Simulation summary

## ordered AlAs$_{0.5}$Sb$_{0.5}$ (P3m1), at 1 GPa
DFT (PBEsol) results
theoretical smallest direct gap: 0.352 eV

## MgGa2SeSTe2 (P1)
RS-DDH results
theoretical smallest direct gap: 2.479 eV

## Rb$_{2}$ZnCl$_{4}$ (I4/mmm), on the lattice of Rb2CdCl4
hybrid DFT (HSE06) results
theoretical smallest direct gap: 5.027 eV

## AgAlS$_{2}$ (R3m)
hybrid DFT (HSE06) results
theoretical smallest direct gap: 2.800 eV
experimental value: AgAlS2 (I-42d): band gap = 3.13 eV (single crystal, room-temperature gap)

## InGaAl2Sb4 (Cm)
WC results
theoretical smallest direct gap: 0.372 eV

## Zn$_{4}$As$_{2}$IBr (I$\bar{4}$), +1.6% biaxial strain in the (100) plane
TASK results
theoretical smallest direct gap: 2.671 eV

## YVO$_{4}$ (I4$_{1}$/amd), at 1.5 GPa
HLE17 results
theoretical smallest direct gap: 2.978 eV
experimental value: YVO4 (I41/amd): optical gap = 3.78 eV (at an unstated temperature, by optical absorption, on a single crystal)

## Pb$_{2}$CdS$_{2}$Se (P$\bar{3}$m1), at 3 GPa
DFT (PBEsol) results
theoretical smallest direct gap: 0.609 eV